Computed values

[vdW-DF-C09] MgCdZn4O6 in P3: calculated E_g^dir = 0.976 eV
[RS-DDH] Xe in P6₃/mmc: calculated E_g^dir = 9.884 eV [expt.: Xe (Fm-3m): band gap = 9.3 eV (exciton series limit in absorption and reflection)]
[SOGGA11-X] PdS₆Br₂ in P-1: calculated E_g^dir = 4.024 eV
[DFT-HSE06] Pb4Sn3S6Se in Cm: calculated E_g^dir = 0.233 eV
[DFT (LDA)] ordered Mg₀.₂Cd₀.₈S₀.₆Te₀.₄ in R3m, uniaxial [0001] strain of -1.5%: calculated E_g^dir = 0.199 eV
[rVV10] C10H10AuN2S8 in P-1: calculated E_g^dir = 0.149 eV
[DFT-HSE06] CsLiZrF6 in P312, +3% biaxial strain in the (0001) plane, other dimensions held: calculated E_g^dir = 9.081 eV, reciprocal of the direction-averaged inverse hole effective mass = 2.729 mₑ, strain energy = 4.309 meV per atom, average in-plane stress (σ_xx + σ_yy)/2 (tensile > 0) = 1.520 GPa
[HISS] C12H10N2Te2 in P1, at 3 GPa: calculated E_g^dir = 2.514 eV
[WC] In2GaAlN4 in Amm2, +1% uniaxial strain along [100]: calculated E_g^dir = 0.613 eV
[DSH] C₇H₈N₄Te in P2₁: calculated E_g^dir = 3.390 eV
[HSEsol+SOC] ordered Mg₀.₂Zn₀.₈S₀.₆Se₀.₄ in Imm2: calculated E_g^dir = 2.738 eV
[vdW-DF-cx] C6H6S6 in P21/c, at 1.5 GPa: calculated E_g^dir = 2.280 eV
[DFT-PBEsol] ordered RbInAs₀.₇₅P₀.₂₅ in P1, lattice fixed to that of K₄In₄As₃P: calculated E_g^dir = 0.868 eV
[rVV10] C₄H₆N₄O₄ in R-3, under 4 GPa: calculated E_g^dir = 2.659 eV
[DFT-HSE06] Ba₄PBiS in I4mm: calculated E_g^dir = 1.083 eV, reciprocal of the direction-averaged inverse hole effective mass = 0.684 mₑ
[B3LYP] Sr₂OTe in P4/nmm: calculated E_g^dir = 3.343 eV, median energy of optical transitions = 7.035 eV
[AM05] indium aluminum phosphide In₂AlP₃ in Imm2: calculated E_g^dir = 1.437 eV
[DD-RSH-CAM] C₉H₉NO₂ in P-1, -1.2% equibiaxial strain in (001): calculated E_g^dir = 5.648 eV
[SCAN] strontium aluminum oxide SrAl₂O₄ in Ama2: calculated E_g^dir = 4.423 eV [expt.: SrAl2O4 (P21): optical gap = 6.5 eV (onset of fundamental absorption in VUV spectra)]
[DD-RSH-CAM] GeH₂ClI in Pna2₁: calculated E_g^dir = 6.271 eV
[HSE06+D3(BJ)] Ti2Sn3S6Se4 in P3m1: calculated E_g^dir = 0.961 eV
[DFT-HSE06] anosovite-type Ta₃N₅, +1% equibiaxial strain in (100): calculated E_g^dir = 2.458 eV
[DFT-HSE06] AgAlKFrCl₆ in F-43m: calculated E_g^dir = 3.822 eV, median energy of optical transitions = 11.05 eV
[M05-2X] Te₂Se in R3m, -1.2% equibiaxial strain in (0001): calculated E_g^dir = 2.838 eV